Calculated properties

HSE06 hybrid DFT gives monoclinic Sr4Dy4AgCu2AuTe6Se6 (Pm) (remark: 4f levels left out) a computed bandgap of 1.03 eV.
HSE06 hybrid DFT gives tetragonal Pb3SeS2 (I4/mmm) a computed bandgap of 0.80 eV.
HSE06 hybrid DFT gives orthorhombic AgCdVO4 (Pnma) a computed bandgap of 3.53 eV.
HSE06 hybrid DFT gives Bi2HfO4S (P21/c) a computed bandgap of 1.80 eV.
r2SCAN meta-GGA gives orthorhombic Hf3Co2Cu2Sb4 (Cmm2) a computed bandgap of 0.25 eV.
HSE06 hybrid DFT gives Ga2GeB2O8 (P21/c) a computed bandgap of 5.89 eV.
r²SCAN+U predicts that BeWO4 (I41/amd) has a computed bandgap of 2.76 eV.
HSE06 hybrid DFT predicts that rhombohedral Sc2NF3 (R-3m) has a computed bandgap of 4.38 eV.
HSE06+D3 gives tetragonal HgInAlTe4 (I-4) a computed bandgap of 1.52 eV.
In the lab, SnO (P4/nmm) shows a band gap of 0.7 eV (indirect, approximate). r2SCAN meta-GGA predicts that romarchite (stannous oxide) has a computed bandgap of 0.37 eV.
r2SCAN meta-GGA gives YPd (Cmcm) a computed bandgap of 0.00 eV.
HSE06 hybrid DFT gives rhombohedral Ni10Si3O16 (R-3m) a computed bandgap of 4.45 eV.
r2SCAN meta-GGA gives BaThO3 (R-3c) a computed bandgap of 4.41 eV.
HSE06 hybrid DFT gives AlSbO4 (I41md) a computed bandgap of 3.57 eV.
r²SCAN+rVV10 gives orthorhombic Cs5RbO (Immm) a computed bandgap of 0.00 eV.
r²SCAN+U predicts that orthorhombic K2FeO3 (Cmcm) has a computed bandgap of 0.59 eV.
In the lab, MgTi2O5 (Cmcm) shows a band gap of 3.6 eV (298 K). HSE06 hybrid DFT gives karrooite (magnesium dititanate) a computed bandgap of 4.48 eV.
In the lab, LaZnAsO (P4/nmm) shows a band gap of 1.5 eV (tetragonal ZrCuSiAs-type, quoted from earlier work). HSE06 hybrid DFT predicts that ZrCuSiAs-type LaZnAsO has a computed bandgap of 1.35 eV.
HSE06 hybrid DFT gives hexagonal GeSb2Te4 (R-3m) a computed bandgap of 0.52 eV.
r2SCAN meta-GGA gives tetragonal ZnInGa2 (P42/mnm) a computed bandgap of 0.00 eV.
DD-r²SCANH with spin-orbit coupling gives monoclinic ThZrSe6 (Pm) a computed bandgap of 1.69 eV.
In experiments on BiSb3Te6 (alloy, R-3m), the band gap is 0.17 eV (FTIR absorption edge). HSE06 hybrid DFT gives rhombohedral BiSb3Te6 (R3m) a computed bandgap of 0.54 eV.
HSE06 hybrid DFT gives tetragonal VO(AsO4) (vanadyl arsenate) (P4/n) a computed bandgap of 3.59 eV.
HSE06 hybrid DFT predicts that 2H delafossite AuAlO2 has a computed bandgap of 1.78 eV.